Computed values

Compound	Symmetry	System	measured	Method	Remark	Valence band maximum below the vacuum level [eV]
ZnSnO3 (zinc metastannate)	C2/m	(1 0 0) surface plane, 6.3 Å film	-	HSE06@PBE	-	7.61
t-hafnia	-	(1 0 0) surface plane, 5.3 Å film	-	DFT-PBEsol	-	4.62
orthorhombic GeS	Pnma	sheet, 2 layers	GeS (orthorhombic (GeS-type, Pnma)): ionisation energy 5.7 eV (photoemission)	HSE06@PBE	-	5.20
Y2ScGaN4	R3m	(11-20) surface plane, 8.2 Å film	-	DFT-PBEsol	-	3.18
Hf2ZrS6	C2/m	isolated sheet, 2 layers	-	DFT (LDA)	-	6.51
PbS	-	sheet	-	DFT-PBE	doubtful	6.86
CuPt-ordered In2PAs	-	(11-20) surface plane, 6.3 Å film	-	DFT-HSE06	-	5.40
CsHF2	-	(100) film, about 9 Å thick (on the ordered crystal's own axes), with Br for the outermost F	-	DFT-PBEsol	-	6.29
orthorhombic KO4Cl	-	(0 0 1) surface plane, 3.6 Å film	-	DFT-PBEsol	-	7.31
InGaSb2	P3m1	(11-20) surface plane, 4.5 Å film	-	DFT-PBE	-	4.89
BN	P-6m2	sheet, 3 layers	-	rVV10	-	5.82
half-Heusler LiCdAs	F-43m	(110) surface, 8.9 Å film	-	DFT-PBE	-	4.22
MgO (magnesia)	Fm-3m	(1 1 0) surface plane, 10.4 Å film	MgO (Fm-3m): ionisation energy 6.7 eV (MIES)	DFT-PBE	-	4.65
GeSe2O6	P21/c	(0 1 0) surface plane, 7.0 Å film	-	HSE06@PBE	-	8.60
Na3AsSe4	P-421c	(100) surface, 18.6 Å film	-	DFT-PBE	-	5.50
Cd2SeTe	P3m1	(11-20) surface plane, 11.1 Å film	-	DFT-PBEsol	-	5.45
vacancy-ordered double perovskite Rb2SnBr6	Fm-3m	(111) surface, 19.1 Å film	-	DFT-HSE06	-	7.25
tetragonal yttrium oxychloride	-	(1 0 0) surface plane, 9.8 Å film	-	DFT-PBE	-	5.96
chalcopyrite lithium indium telluride	-	(1 1 0) surface plane, 4.6 Å film	-	DFT-PBEsol	-	5.54
CdHgSe2	P3m1	(11-20) surface plane, 6.5 Å film	-	revPBE	-	5.59
MgSnN2	R3m	(11-20) surface, 3.4 Å film	-	DFT-PBEsol	-	5.43
CaCd2P2	P-3m1	(11-20) surface plane, 8.6 Å film	-	DFT-PBE	-	4.35
alpha-bismuth	-	(0001) surface plane, 3.9 Å film	-	WC	-	4.32
C	-	Si substituting for C in a sheet, 5.56% Si	-	RPBE	doubtful	4.01